r²SCANh run on cubic Al1 Cs1 O2 in Fd-3m (remark: without LO-TO splitting) finished: highest phonon wavenumber at q = 0 (without LO–TO splitting) = 912 cm-1
r²SCANh run on triclinic Hg1 O5 Ti2 in P-1 (remark: without LO-TO splitting) finished: highest phonon wavenumber at q = 0 (without LO–TO splitting) = 929 cm-1
r²SCAN run on rhombohedral In1 S2 Tl1 in R-3m (remark: without LO-TO splitting) finished: highest phonon wavenumber at q = 0 (without LO–TO splitting) = 279 cm-1
r²SCANh run on trigonal Nb1 Nd1 O6 Ti1 in P3 (remark: without LO-TO splitting) finished: highest phonon wavenumber at q = 0 (without LO–TO splitting) = 765 cm-1
HSE run on Pb4Zr3TiO12 in R3m (remark: without LO-TO splitting) finished: highest phonon wavenumber at q = 0 (without LO–TO splitting) = 784 cm-1
r²SCAN run on monoclinic F6 Sn1 Ti1 in Cc (remark: without LO-TO splitting) finished: highest phonon wavenumber at q = 0 (without LO–TO splitting) = 694 cm-1
r²SCAN run on monoclinic O6 Ru1 Ti1 Y1 in P21/c (remark: without LO-TO splitting) finished: highest phonon wavenumber at q = 0 (without LO–TO splitting) = 802 cm-1
r²SCAN+U run on spinel ZnFe2O4 (remark: without LO-TO splitting) finished: highest phonon wavenumber at q = 0 (without LO–TO splitting) = 662 cm-1 [experiment: highest zone-centre phonon 647 cm⁻¹ (spinel, 300 K, Raman spectroscopy)]
r²SCAN run on trigonal Na2 O8 P2 Rb1 Sc1 in P-3m1 (remark: without LO-TO splitting) finished: highest phonon wavenumber at q = 0 (without LO–TO splitting) = 1197 cm-1
r²SCAN run on Ba3Sc2IrO9 in P-3m1 (remark: without LO-TO splitting) finished: highest phonon wavenumber at q = 0 (without LO–TO splitting) = 772 cm-1
r²SCAN run on monoclinic Ba4 K1 Nb4 O24 Rb3 Ti4 in Cm (remark: without LO-TO splitting) finished: highest phonon wavenumber at q = 0 (without LO–TO splitting) = 829 cm-1
PBE0 run on BeCl2 in Pa-3 (remark: without LO-TO splitting) finished: highest phonon wavenumber at q = 0 (without LO–TO splitting) = 658 cm-1
HSE run on monoclinic Hf1 N1 Nb1 O3 in P21 (remark: without LO-TO splitting) finished: highest phonon wavenumber at q = 0 (without LO–TO splitting) = 810 cm-1
r²SCAN run on trigonal H3 P9 Si7 in P3 (remark: without LO-TO splitting) finished: highest phonon wavenumber at q = 0 (without LO–TO splitting) = 2202 cm-1
HSE run on triclinic O10 Te2 Ti3 in P-1 (remark: without LO-TO splitting) finished: highest phonon wavenumber at q = 0 (without LO–TO splitting) = 862 cm-1
r²SCAN run on NaLi5Zn3S6 in P31m (remark: without LO-TO splitting) finished: highest phonon wavenumber at q = 0 (without LO–TO splitting) = 458 cm-1
r²SCAN+rVV10 run on monoclinic Al1 F4 Li1 in P21/c (remark: without LO-TO splitting) finished: highest phonon wavenumber at q = 0 (without LO–TO splitting) = 717 cm-1
r²SCANh run on monoclinic Li1 N3 in C2/m (remark: without LO-TO splitting) finished: highest phonon wavenumber at q = 0 (without LO–TO splitting) = 2243 cm-1 [experiment: highest zone-centre phonon 2092 cm⁻¹ (infrared-active asymmetric azide stretch)]
HSE run on rhombohedral Bi2 O6 Ti1 Zn1 in R3 (remark: without LO-TO splitting) finished: highest phonon wavenumber at q = 0 (without LO–TO splitting) = 711 cm-1
r²SCAN run on monoclinic Zn(OH)2·H2O in Cc (remark: without LO-TO splitting) finished: highest phonon wavenumber at q = 0 (without LO–TO splitting) = 3446 cm-1
r²SCAN0 run on monoclinic Hg1 O5 Si2 in P21/c (remark: without LO-TO splitting) finished: highest phonon wavenumber at q = 0 (without LO–TO splitting) = 1198 cm-1
r²SCAN0 run on monoclinic Cs2 Hf3 O8 in P21/m (remark: without LO-TO splitting) finished: highest phonon wavenumber at q = 0 (without LO–TO splitting) = 995 cm-1
r²SCAN run on Rb4RuF6 in R-3c (remark: without LO-TO splitting) finished: highest phonon wavenumber at q = 0 (without LO–TO splitting) = 409 cm-1
r²SCAN+rVV10 run on triclinic Mn4 S7 Sb2 in P-1 (remark: without LO-TO splitting) finished: highest phonon wavenumber at q = 0 (without LO–TO splitting) = 308 cm-1